First-principles data

Compound & Space group & System & Method & Remark & Result & lab value \\
\hline
orthorhombic BaBr2 & Pnma & - & DFT (PBE) & - & calculated E$_{g}$ (direct) 4.417 eV & - \\
Dy$_{3}$FeGaSe$_{7}$ & No. 173 & - & DFT (PBE) & - & lattice parameter a 10.04 Å; cell length c 6.462 Å & a = 9.996, c = 6.398 Å (293 K, diffraction) \\
In$_{2}$Ga$_{6}$Te$_{3}$Se$_{5}$ & No. 156 & at 0.5 GPa & DFT (LDA) & doubtful: the gap is so narrow that the bands may be inverted & conduction-band effective mass 0.07 m₀ & - \\
In$_{2}$AlP$_{2}$As & No. 156 & - & MACE-MPA-0 (machine-learned potential) & - & lowest zone-center optical phonon frequency (negative if imaginary) 51.13 cm-1 & - \\